1. ordered Ga0.5In0.5Sb [P3m1, No. 156], -2% biaxial strain in the (0001) plane: PET-OMat-S (machine-learned potential) atomic volume 32.3 Å³ per atom
2. InGaO3 [R3c, No. 161]: revPBE atomic volume 11.7 Å³ per atom [experiment: InGaO3 (P63/mmc): volume = 11.42 Å³/atom (diffraction)]
3. Au2Ga2S3Se [P3m1]: PBE+D3(BJ) atomic volume 21.6 Å³ per atom
4. B2PSb [R3m, No. 160], at 8 GPa: r²SCAN atomic volume 14.0 Å³ per atom
5. Ta3VO10 [Pm], -1% uniaxial strain along [010]: GGA-PBE atomic volume 13.7 Å³ per atom
6. ordered GaP0.75As0.25 [Amm2, No. 38]: r²SCAN atomic volume 20.8 Å³ per atom
7. β-NiMn: CHGNet 0.3.0 (machine-learned potential) atomic volume 12.4 Å³ per atom [experiment: volume = 13.23 Å³/atom (diffraction)]
8. Ta8C5 [R-3m, No. 166]: PET-MAD-S 1.6 (machine-learned potential) atomic volume 13.1 Å³ per atom
9. Sn4Ge2SeTe5 [P3m1, No. 156], +1.5% biaxial strain in the (0001) plane: SevenNet-0 (machine-learned potential) atomic volume 31.1 Å³ per atom
10. Sb2ScAlO6 [C2/m, No. 12]: GGA-PBEsol atomic volume 12.4 Å³ per atom
11. SnSi2Ge3 [P3m1, No. 156], +2% biaxial strain in the (0001) plane: PET-OMAD-S (machine-learned potential) atomic volume 24.2 Å³ per atom
12. C5Si [P3m1, No. 156], +1.5% biaxial strain in the (0001) plane: Tersoff (force field) (remark: doubtful: it relaxed to a cell whose proportions differ from the given one's by over 8%) atomic volume 8.6 Å³ per atom
13. tetragonal PbVO3, spins alternating (001) planes: GGA-PBEsol atomic volume 13.3 Å³ per atom [experiment: PbVO3 (P4mm): volume = 13.53 Å³/atom (300 K, diffraction)]
14. CsSnI2Br perovskite [P4/mmm, No. 123]: GGA-PBEsol atomic volume 43.9 Å³ per atom
15. TiO2 [Fd-3m, No. 227]: PBE+U atomic volume 25.7 Å³ per atom [experiment: TiO2 (P42/mnm): volume = 10.38 Å³/atom (diffraction)]
16. B2 IrAl [Pm-3m, No. 221]: SevenNet-l3i5 (machine-learned potential) atomic volume 13.7 Å³ per atom
17. Ga3PAsSb [Imm2, No. 44]: r2SCAN+rVV10 atomic volume 23.5 Å³ per atom
18. bcc Na, at 6 GPa: r2SCAN+D3(BJ) atomic volume 25.2 Å³ per atom [experiment: Na (Im-3m) at ambient pressure: volume = 39.49 Å³/atom (293 K, diffraction)]
19. ScAgTe2 [R3m, No. 160]: SevenNet-l3i5+D3(BJ) (machine-learned potential) atomic volume 28.5 Å³ per atom
20. Bi3TiAl2O9 [P4/mmm, No. 123], at 4 GPa: MACE-MPA-0 (machine-learned potential) atomic volume 11.2 Å³ per atom
21. fcc Ca [Fm-3m], -2% uniaxial strain along [001]: GGA-PBE atomic volume 42.1 Å³ per atom [experiment: unstrained Ca (Fm-3m): volume = 43.34 Å³/atom (diffraction)]
22. ZnSnN2 [Ima2, No. 46]: DFT-LDA atomic volume 16.4 Å³ per atom
23. InSn [Pm-3m, No. 221]: AM05 atomic volume 26.4 Å³ per atom
24. Sr2ZnN2 [I4/mmm, No. 139], -2% biaxial strain in the (100) plane: PET-OMAD-S+D3(BJ) (machine-learned potential) atomic volume 17.4 Å³ per atom [experiment: unstrained Sr2ZnN2 (I4/mmm): volume = 19.24 Å³/atom (diffraction)]